First-principles data

SrCu2Sb2 in P4/nmm / DFT (PBE) / volume 23 A^3/atom
Be6Er2O9 in C2 / DFT (PBE) / volume 10 A^3/atom
ThCCl in C2/m / HSE06+D3 / volume 21 A^3/atom
GaTaO4 in P-42c / r2SCAN+rVV10 / volume 17 A^3/atom
TaHfMnO6 in P4_2nm / DFT (PBE) / volume 12 A^3/atom
NbYN2I2 in P2/c / r2SCAN+D4 / volume 25 A^3/atom
Be2La2I in P6_3/mmc / DFT (PBE) / volume 26 A^3/atom
Nb7Co6 in R-3m / DFT (PBE) / volume 14 A^3/atom
PbMgLi2 in F-43m / DFT (r2SCAN) / volume 20 A^3/atom; vs lab value: PbMgLi2 (Fm-3m): volume = 19.49 Å³/atom (diffraction)
AlMnN2 in I-42d / DFT (r2SCAN) / volume 11 A^3/atom
AuCuSr2As2 in Pmmn / r2SCAN+rVV10 / volume 23 A^3/atom
RbCoO2 in Ima2 / r2SCAN+rVV10 / volume 16 A^3/atom
ordered In0.5Ga0.5Se in Pm / r2SCAN+rVV10 / volume 27 A^3/atom
Fe2OF4 in I-42m / r2SCAN+U / volume 18 A^3/atom
RbMnFeF6 in Imma / DFT (PBE) / volume 16 A^3/atom
VNaKF6 in P4/nmm / DFT (r2SCAN) / volume 16 A^3/atom
ReCsH8 in C2/m / DFT (r2SCAN) / volume 14 A^3/atom
MoCrO3 in R-3 / r2SCANh / volume 10 A^3/atom
In2HgTe4 in I-42m / DFT (r2SCAN) / volume 36 A^3/atom; vs lab value: In2HgTe4 (I-4): volume = 33.81 Å³/atom (diffraction)
CoK3F6 in P2/m / r2SCAN+U / volume 17 A^3/atom
ZrTl2O3 in Cmcm / HSEsol / volume 18 A^3/atom
BaH3BO4 in P2_1 / r2SCAN+rVV10 / volume 9 A^3/atom
BiLa3O2S4 in P4/nmm / r2SCANh / volume 24 A^3/atom
Al6LuGd in Fm-3m / DFT (r2SCAN) / volume 19 A^3/atom